{"formula": "Rb2MnCl4", "sg": "I4/mmm", "xc": "r2SCAN", "remark": "not the ground state", "calculated band gap [eV]": 2.3}
{"formula": "tetragonal Sr4SbBiO", "sg": "I4mm", "xc": "r2SCAN", "calculated band gap [eV]": 1.3}
{"formula": "orthorhombic HfFeZn2Ag2 intermetallic", "sg": "Imm2", "case": "superlattice with a 1 + 1 repeat", "xc": "HISS", "calculated band gap [eV]": 0.0}
{"formula": "orthorhombic Al4NiPtAgCo", "sg": "Pmmm", "case": "superlattice with a 1 + 1 repeat", "xc": "MGGAC", "calculated band gap [eV]": 0.0}
{"formula": "chalcopyrite GaCuS2", "observed": "band gap = 2.35 eV (powder, 295 K, diffuse reflectance)", "xc": "r2SCANh", "calculated band gap [eV]": 2.0}
{"formula": "orthorhombic IrIn4 intermetallic", "sg": "Fmmm", "xc": "r2SCAN", "calculated band gap [eV]": 0.0}
{"formula": "YAgSi", "sg": "P63/mmc", "xc": "HSE06", "calculated band gap [eV]": 0.0}
{"formula": "Co2PtNi3", "sg": "P3m1", "xc": "PBEsol", "calculated band gap [eV]": 0.0}
{"formula": "tetragonal Ga2ZnIr2Co2Fe", "sg": "P4mm", "case": "superlattice with a 1 + 1 repeat", "xc": "HSE06", "calculated band gap [eV]": 0.0}
{"formula": "hexagonal potassium scandium oxide KScO2", "sg": "P6_3/mmc", "xc": "DD-RSH-CAM", "calculated band gap [eV]": 7.2}
{"formula": "Hf2Au2InGa", "sg": "R3m", "case": "1 + 1 superlattice", "xc": "HSE06", "calculated band gap [eV]": 0.7}
{"formula": "tetragonal Sr2CaNBi", "sg": "P4/mmm", "xc": "PBEsol", "remark": "doubtful: the gap is so narrow that the bands may be crossed or inverted", "calculated band gap [eV]": 0.0}
{"formula": "orthorhombic NiRuAl3 intermetallic", "sg": "Cmme", "case": "superlattice with a 2 + 2 repeat", "xc": "HSE06", "calculated band gap [eV]": 0.0}
{"formula": "cubic TiCo intermetallic", "sg": "Pm-3m", "observed": "band gap = 0 eV (a metal, no gap)", "xc": "mTASK", "calculated band gap [eV]": 0.0}
{"formula": "Nb6TeS", "sg": "F4132", "case": "2 + 2 superlattice", "xc": "OFR2", "calculated band gap [eV]": 0.0}
{"formula": "2H-ScCuO2", "sg": "P63/mmc", "observed": "ScCuO2 (phase not stated): optical gap = 3.3 eV", "xc": "HSEsol", "calculated band gap [eV]": 3.6}